Calculated properties

Cd2 Hg1 Se4 Zn1 (P-4m2), temperature: 300 by Boltzmann equation in PET-MAD, on a structure that the potential relaxed and DFT didn't -> mean phonon thermal conductivity κ_ph at 300 K from the Peierls-Boltzmann equation with a learned interatomic potential 1.22 W/(m·K), largest principal value of the lattice thermal conductivity tensor at 300 K (machine learning interatomic potential, phonon BTE) 1.44 W/(m·K), lowest directional lattice thermal conductivity at 300 K from the Boltzmann transport equation with a machine-learning interatomic potential 0.79 W/(m·K), anisotropy factor κ_lat(max)/κ_lat(min) at T = 300 K from the BTE with MLIP force constants 1.83, Tr(κ_L)/3 of the isotope-pure crystal at 300 K from the phonon Boltzmann equation with an ML interatomic potential 1.24 W/(m·K), avg. phonon linewidth/frequency (300 K, BTE, ML potential) 4.34 %
Mg7 Ni8 O20 (I-4), temperature: 300 by Boltzmann equation in PET-OMat, on a structure that the potential relaxed and DFT didn't -> mean phonon thermal conductivity κ_ph at 300 K from the Peierls-Boltzmann equation with a learned interatomic potential 7.74 W/(m·K), largest principal value of the lattice thermal conductivity tensor at 300 K (machine learning interatomic potential, phonon BTE) 7.75 W/(m·K), lowest directional lattice thermal conductivity at 300 K from the Boltzmann transport equation with a machine-learning interatomic potential 7.74 W/(m·K), anisotropy factor κ_lat(max)/κ_lat(min) at T = 300 K from the BTE with MLIP force constants 1.00, Tr(κ_L)/3 of the isotope-pure crystal at 300 K from the phonon Boltzmann equation with an ML interatomic potential 7.77 W/(m·K), avg. phonon linewidth/frequency (300 K, BTE, ML potential) 1.98 %
Hg2 Ni3 O8 Te1 (P4_332), temperature: 300 by Boltzmann equation in PET-OMat, on a structure that the potential relaxed and DFT didn't -> mean phonon thermal conductivity κ_ph at 300 K from the Peierls-Boltzmann equation with a learned interatomic potential 1.14 W/(m·K), largest principal value of the lattice thermal conductivity tensor at 300 K (machine learning interatomic potential, phonon BTE) 1.14 W/(m·K), lowest directional lattice thermal conductivity at 300 K from the Boltzmann transport equation with a machine-learning interatomic potential 1.14 W/(m·K), anisotropy factor κ_lat(max)/κ_lat(min) at T = 300 K from the BTE with MLIP force constants 1.00, Tr(κ_L)/3 of the isotope-pure crystal at 300 K from the phonon Boltzmann equation with an ML interatomic potential 1.14 W/(m·K), avg. phonon linewidth/frequency (300 K, BTE, ML potential) 4.02 %
As2 Ca1 O6 (P6_3/mcm), temperature: 300 by Boltzmann equation in PET-MAD, on a structure that the potential relaxed and DFT didn't -> mean phonon thermal conductivity κ_ph at 300 K from the Peierls-Boltzmann equation with a learned interatomic potential 19.22 W/(m·K), largest principal value of the lattice thermal conductivity tensor at 300 K (machine learning interatomic potential, phonon BTE) 24.36 W/(m·K), lowest directional lattice thermal conductivity at 300 K from the Boltzmann transport equation with a machine-learning interatomic potential 8.95 W/(m·K), anisotropy factor κ_lat(max)/κ_lat(min) at T = 300 K from the BTE with MLIP force constants 2.72, Tr(κ_L)/3 of the isotope-pure crystal at 300 K from the phonon Boltzmann equation with an ML interatomic potential 19.36 W/(m·K), avg. phonon linewidth/frequency (300 K, BTE, ML potential) 0.81 %
La2 O10 Se3 (C2/c), temperature: 300 by Boltzmann equation in PET-MAD, on a structure that the potential relaxed and DFT didn't -> mean phonon thermal conductivity κ_ph at 300 K from the Peierls-Boltzmann equation with a learned interatomic potential 1.47 W/(m·K), largest principal value of the lattice thermal conductivity tensor at 300 K (machine learning interatomic potential, phonon BTE) 1.58 W/(m·K), lowest directional lattice thermal conductivity at 300 K from the Boltzmann transport equation with a machine-learning interatomic potential 1.37 W/(m·K), anisotropy factor κ_lat(max)/κ_lat(min) at T = 300 K from the BTE with MLIP force constants 1.15, Tr(κ_L)/3 of the isotope-pure crystal at 300 K from the phonon Boltzmann equation with an ML interatomic potential 1.48 W/(m·K), avg. phonon linewidth/frequency (300 K, BTE, ML potential) 3.16 %
yttrium oxyorthogermanate (Y2GeO5) (Pnma), temperature: 300 by Boltzmann equation in PET-MAD, on a structure that the potential relaxed and DFT didn't -> mean phonon thermal conductivity κ_ph at 300 K from the Peierls-Boltzmann equation with a learned interatomic potential 7.51 W/(m·K), largest principal value of the lattice thermal conductivity tensor at 300 K (machine learning interatomic potential, phonon BTE) 10.69 W/(m·K), lowest directional lattice thermal conductivity at 300 K from the Boltzmann transport equation with a machine-learning interatomic potential 5.73 W/(m·K), anisotropy factor κ_lat(max)/κ_lat(min) at T = 300 K from the BTE with MLIP force constants 1.87, Tr(κ_L)/3 of the isotope-pure crystal at 300 K from the phonon Boltzmann equation with an ML interatomic potential 7.53 W/(m·K), avg. phonon linewidth/frequency (300 K, BTE, ML potential) 2.09 %
vanadium(IV) oxide (VO2) (Pnma), temperature: 300 by Boltzmann equation in PET-OMat, on a structure that the potential relaxed and DFT didn't -> mean phonon thermal conductivity κ_ph at 300 K from the Peierls-Boltzmann equation with a learned interatomic potential 10.99 W/(m·K), largest principal value of the lattice thermal conductivity tensor at 300 K (machine learning interatomic potential, phonon BTE) 15.74 W/(m·K), lowest directional lattice thermal conductivity at 300 K from the Boltzmann transport equation with a machine-learning interatomic potential 7.95 W/(m·K), anisotropy factor κ_lat(max)/κ_lat(min) at T = 300 K from the BTE with MLIP force constants 1.98, Tr(κ_L)/3 of the isotope-pure crystal at 300 K from the phonon Boltzmann equation with an ML interatomic potential 11.00 W/(m·K), avg. phonon linewidth/frequency (300 K, BTE, ML potential) 2.78 % [observed: VO2 (P21/c): thermal conductivity 3.5 W/(m K) (polycrystal, 99% dense, 295 K, laser flash)]
Cd1 In2 N4 Si1 (I-42m), temperature: 300, grain: 20 by Boltzmann equation in PET-MAD, on a structure that the potential relaxed and DFT didn't -> mean phonon thermal conductivity κ_ph at 300 K from the Peierls-Boltzmann equation with a learned interatomic potential 27.73 W/(m·K), largest principal value of the lattice thermal conductivity tensor at 300 K (machine learning interatomic potential, phonon BTE) 29.56 W/(m·K), lowest directional lattice thermal conductivity at 300 K from the Boltzmann transport equation with a machine-learning interatomic potential 24.07 W/(m·K), anisotropy factor κ_lat(max)/κ_lat(min) at T = 300 K from the BTE with MLIP force constants 1.23, Tr(κ_L)/3 of the isotope-pure crystal at 300 K from the phonon Boltzmann equation with an ML interatomic potential 28.71 W/(m·K), avg. phonon linewidth/frequency (300 K, BTE, ML potential) 0.60 %
KZnAs (P63/mmc), temperature: 300 by Boltzmann equation in PET-MAD, on a structure that the potential relaxed and DFT didn't -> mean phonon thermal conductivity κ_ph at 300 K from the Peierls-Boltzmann equation with a learned interatomic potential 4.79 W/(m·K), largest principal value of the lattice thermal conductivity tensor at 300 K (machine learning interatomic potential, phonon BTE) 6.38 W/(m·K), lowest directional lattice thermal conductivity at 300 K from the Boltzmann transport equation with a machine-learning interatomic potential 1.61 W/(m·K), anisotropy factor κ_lat(max)/κ_lat(min) at T = 300 K from the BTE with MLIP force constants 3.96, Tr(κ_L)/3 of the isotope-pure crystal at 300 K from the phonon Boltzmann equation with an ML interatomic potential 4.89 W/(m·K), avg. phonon linewidth/frequency (300 K, BTE, ML potential) 1.51 %
Y2Cu2O5 (Pnma), temperature: 300 by Boltzmann equation in PET-OMat, on a structure that the potential relaxed and DFT didn't -> mean phonon thermal conductivity κ_ph at 300 K from the Peierls-Boltzmann equation with a learned interatomic potential 3.21 W/(m·K), largest principal value of the lattice thermal conductivity tensor at 300 K (machine learning interatomic potential, phonon BTE) 3.56 W/(m·K), lowest directional lattice thermal conductivity at 300 K from the Boltzmann transport equation with a machine-learning interatomic potential 3.03 W/(m·K), anisotropy factor κ_lat(max)/κ_lat(min) at T = 300 K from the BTE with MLIP force constants 1.18, Tr(κ_L)/3 of the isotope-pure crystal at 300 K from the phonon Boltzmann equation with an ML interatomic potential 3.21 W/(m·K), avg. phonon linewidth/frequency (300 K, BTE, ML potential) 4.61 %
Be1 Te2 Zn1 (P-4m2), temperature: 300 by Boltzmann equation in PET-MAD, on a structure that the potential relaxed and DFT didn't -> mean phonon thermal conductivity κ_ph at 300 K from the Peierls-Boltzmann equation with a learned interatomic potential 18.33 W/(m·K), largest principal value of the lattice thermal conductivity tensor at 300 K (machine learning interatomic potential, phonon BTE) 21.14 W/(m·K), lowest directional lattice thermal conductivity at 300 K from the Boltzmann transport equation with a machine-learning interatomic potential 12.71 W/(m·K), anisotropy factor κ_lat(max)/κ_lat(min) at T = 300 K from the BTE with MLIP force constants 1.66, Tr(κ_L)/3 of the isotope-pure crystal at 300 K from the phonon Boltzmann equation with an ML interatomic potential 19.93 W/(m·K), avg. phonon linewidth/frequency (300 K, BTE, ML potential) 0.66 %
Ag1 In1 Ti1 (F-43m), temperature: 300 by Boltzmann equation in PET-MAD, on a structure that the potential relaxed and DFT didn't -> mean phonon thermal conductivity κ_ph at 300 K from the Peierls-Boltzmann equation with a learned interatomic potential 6.08 W/(m·K), largest principal value of the lattice thermal conductivity tensor at 300 K (machine learning interatomic potential, phonon BTE) 6.08 W/(m·K), lowest directional lattice thermal conductivity at 300 K from the Boltzmann transport equation with a machine-learning interatomic potential 6.08 W/(m·K), anisotropy factor κ_lat(max)/κ_lat(min) at T = 300 K from the BTE with MLIP force constants 1.00, Tr(κ_L)/3 of the isotope-pure crystal at 300 K from the phonon Boltzmann equation with an ML interatomic potential 6.11 W/(m·K), avg. phonon linewidth/frequency (300 K, BTE, ML potential) 1.50 %